Simulation summary

Measurements on unstrained LaC2 (I4/mmm) find a volume of 16.95 Å³/atom (diffraction). We ran WC on tetragonal LaC2 (space group I4/mmm) (-1.2% biaxial strain in the (001) plane) and found that its average volume per atom is 16.3 Å3/atom.
Experimentally, unstrained C (Fd-3m) has a volume of 5.67 Å³/atom (293 K, diffraction). We ran PET-MAD-S 1.6 (machine-learned potential) on diamond (carbon) (+1% biaxial strain in the (001) plane) and found that its average volume per atom is 5.7 Å3/atom.
We ran PBEsol on copper aluminum ditelluride (space group No. 122) and found that its average volume per atom is 26.9 Å3/atom.
Experimentally, ReB2 (P63/mmc) has a volume of 9.08 Å³/atom (diffraction). When rhenium diboride (space group No. 166) is calculated with r2SCAN, the average volume per atom is 8.9 Å3/atom.
When Mg2SSe (space group No. 156) is calculated with PBEsol, the average volume per atom is 24.3 Å3/atom.
Measurements on HgTe (F-43m) find a volume of 33.70 Å³/atom (diffraction). When zinc blende mercury telluride is calculated with PBEsol, the average volume per atom is 34.7 Å3/atom.
When TiWC (space group No. 160) is calculated with SevenNet-l3i5 (machine-learned potential), the average volume per atom is 12.6 Å3/atom.
We ran PBEsol on TiMo3N4 (space group No. 221) and found that its average volume per atom is 9.7 Å3/atom.
As measured, ScN (Fm-3m) has a volume of 10.94 Å³/atom (diffraction). When rock salt scandium nitride is calculated with r2SCAN, the average volume per atom is 11.4 Å3/atom.
In the lab, Ta (Im-3m) shows a volume of 18.01 Å³/atom (diffraction). We ran LDA on tantalum (space group No. 229) and found that its average volume per atom is 17.2 Å3/atom.
Experimentally, unstrained Pt2Si (I4/mmm) has a volume of 15.49 Å³/atom (diffraction). When Pt2Si (space group I4/mmm) (-1% biaxial strain in the (001) plane) is calculated with PBEsol, the average volume per atom is 15.2 Å3/atom.
When Li (Im-3m) is measured, the volume is 21.05 Å³/atom (20 K, diffraction). When body-centered cubic lithium is calculated with AM05, the average volume per atom is 20.5 Å3/atom.
Measurements on K2Se (Fm-3m) at ambient pressure find a volume of 37.69 Å³/atom (diffraction). We ran PBE on antifluorite potassium selenide (space group No. 225) (at 2 GPa) and found that its average volume per atom is 35.1 Å3/atom.
We ran PBEsol on ZnCdSe2 (space group No. 156) and found that its average volume per atom is 25.3 Å3/atom.
When WTaC (space group No. 156) is calculated with BLYP+SOC, the average volume per atom is 13.8 Å3/atom.
In experiments on CsCl (Fm-3m), the volume is 43.24 Å³/atom (diffraction). We ran LDA on rock salt cesium chloride (space group No. 225) and found that its average volume per atom is 38.8 Å3/atom.
We ran r2SCAN on Al4CuTi (space group No. 139) and found that its average volume per atom is 18.5 Å3/atom.
We ran EAM (force field) on TaTiMo2 (space group Fm-3m) and found that its average volume per atom is 16.5 Å3/atom.
In experiments on Pd5Sr (P6/mmm), the volume is 18.66 Å³/atom (diffraction). When Pd5Sr (space group No. 191) is calculated with PBEsol, the average volume per atom is 18.1 Å3/atom.
We ran r2SCAN on CuAu-ordered AlGaAs2 and found that its average volume per atom is 22.8 Å3/atom.
When Zn3V (Pm-3m) at ambient pressure is measured, the volume is 14.24 Å³/atom (diffraction). We ran LDA on Zn3V (space group No. 221) (at 8 GPa) and found that its average volume per atom is 12.2 Å3/atom.
When Al3Sr2BaGe3H3 (space group No. 146) is calculated with PBEsol, the average volume per atom is 19.4 Å3/atom.
We ran r2SCAN on NiCoGe2 (space group No. 123) and found that its average volume per atom is 12.4 Å3/atom.
We ran PET-OMat-S (machine-learned potential) on AlScIn2N4 (space group I-4m2) and found that its average volume per atom is 11.6 Å3/atom.
We ran Stillinger-Weber (force field) on Zn2SSe (space group P3m1) (-0.5% biaxial strain in the (0001) plane) and found that its average volume per atom is 21.3 Å3/atom.
When Mo3Nb (space group No. 123) is calculated with LDA, the average volume per atom is 15.5 Å3/atom.
As measured, YSe (Fm-3m) has a volume of 23.76 Å³/atom (diffraction). We ran r2SCAN+rVV10 on B1 yttrium monoselenide and found that its average volume per atom is 23.7 Å3/atom.
As measured, HfN (Fm-3m) has a volume of 11.53 Å³/atom (diffraction). When B1 hafnium nitride is calculated with PBE, the average volume per atom is 11.8 Å3/atom.
When Mo2SbP (space group P-6m2) is calculated with PET-MAD-S 1.6 (machine-learned potential), the average volume per atom is 16.8 Å3/atom.
In experiments on CdTi (P4/nmm), the volume is 18.88 Å³/atom (diffraction). When CdTi (space group No. 129) is calculated with rev-vdW-DF2, the average volume per atom is 18.6 Å3/atom.
Experiment gives unstrained Na2Te (Fm-3m) a volume of 32.60 Å³/atom (diffraction). When antifluorite sodium telluride (-2.4% biaxial strain in the (001) plane) is calculated with WC, the average volume per atom is 31.2 Å3/atom.
We ran PBE on L11 CuPt (at 10 GPa) and found that its average volume per atom is 13.4 Å3/atom.